According to WC, TiMo5 (Cmmm) has a density of states within about 0.2 eV of the Fermi level of 0.472 states/eV per atom.
At the HSE06 level, intermetallic SrMgCu (P4/nmm) shows a calculated band gap of 0.00 eV.
At the r2SCANh level, SnSe₂O₆ (P2₁/c) (ε_biax = +1.2% in the (100) plane) shows a calculated smallest direct gap of 5.091 eV.
According to LDA, SeOF2 (P1) (at 1 GPa) has a volume of 13.3 Å³ per atom. In experiments on SeOF2 (Pca21) at ambient pressure, the volume is 16.44 Å³/atom (diffraction).
At the LDA (VWN) level, Ti₃Pt₃Ge₂Pb (I4̄m2) (remark: doubtful) shows a mean electron effective mass of 0.58 electron masses.
At the vdW-DF2 level, Cd₂SePo (I4̄2d) shows a highest zone-centre vibration of the computed cell of 151.4 cm⁻¹.
At the LDA level, hcp Ca (remark: without LO-TO splitting) shows a highest zone-center phonon frequency of 158 cm⁻¹.
At the PBEsol level, Zr₃SiC (Pm3̄m) (remark: without LO-TO splitting) shows a highest zone-center phonon frequency of 604 cm⁻¹.
According to MACE-MPA-0 (machine-learned potential), strontium iridium nickel boride (SrIrNiB₂) (I4̄m2) has an elastic constant C44 of 28.02 GPa, a Poisson's ratio (Hill average) of 0.276, a longitudinal speed of sound in a polycrystal of 4.380 km/s, a transverse speed of sound in a polycrystal of 2.435 km/s and an elastic Debye temperature of 323.8 K.
According to SevenNet-0 (machine-learned potential), intermetallic Nb₃Al₅ (Cmmm) (remark: doubtful: it relaxed to a cell whose proportions differ from the given one's by over 8%) has a lowest optical phonon at the zone centre (negative if imaginary) of 80.45 cm⁻¹.
According to PBEsol, sodium lithium telluride (NaLiTe) (F4̄3m) has a density of 3.177 g/cm³, a mean distance to the nearest neighbour of 2.990 Å, a mean distance from Li to its 4 nearest neighbours of 2.990 Å and a mean distance from Na to its 4 nearest neighbours of 2.990 Å.
According to r2SCAN, magnesium tin nitride (MgSnN₂) (I4̄2d) (uniaxial [100] strain of -1%) has an energy relative to the unstrained cell of 0.427 meV/atom and a uniaxial stress, positive in tension of -0.890 GPa.
At the SevenNet-0 (machine-learned potential) level, PdInO2 (R-3m) shows a lowest optical phonon at the zone centre (negative if imaginary) of 89.43 cm⁻¹.
According to rMS-RPBEl, BaNi2Cd (R-3m) has a formation energy of 0.00 eV per atom.
At the PBEsol level, cesium hafnium fluoride (Cs₂HfF₆) (P3̄m1) shows a lowest optical phonon at the zone centre (negative if imaginary) of 50.32 cm⁻¹, a mean electronic relative permittivity of 2.346, a long-wavelength refractive index (mean over directions) of 1.532 and a birefringence (extraordinary less ordinary index) of -0.026.
According to rev-vdW-DF2, NaSrCdBi (F-43m) has a calculated band gap of 0.00 eV.
According to LDA+U, platinum mercury fluoride (PtHgF₆) (R3̄) has a lowest optical phonon at the zone centre (negative if imaginary) of 100.3 cm⁻¹.
According to RS-DDH, ScSbO₄ (Cmmm) (uniaxial [010] strain of +0.8%) has a calculated band gap of 3.88 eV.
At the HSE06 level, ordered Cd₀.₆₂₅Hg₀.₃₇₅S (P3m1) shows a volume of 25.7 Å³ per atom.
According to PET-MAD-S 1.6 (machine-learned potential), zirconium indium boride (Zr₂InB₂) (Cmmm) (remark: doubtful: it relaxed to a cell whose proportions differ from the given one's by over 8%) has a lowest optical phonon at the zone centre (negative if imaginary) of 91.50 cm⁻¹.
At the HSE06 level, Pb4SnS4Se (R-3m) (-2% biaxial strain in the (0001) plane) shows a volume of 26.2 Å³ per atom.
At the HSE06 level, RbSbCl3F (P1) (remark: doubtful) shows a hole mass (harmonic mean over directions) of 2.537 m_e.
According to r2SCAN, intermetallic ScIrGa₂ (Cmcm) has a formation energy of -0.80 eV per atom.
According to r2SCAN+D4, lanthanum oxide (LaO₂) (I4/mmm) has a formation energy of -2.67 eV per atom.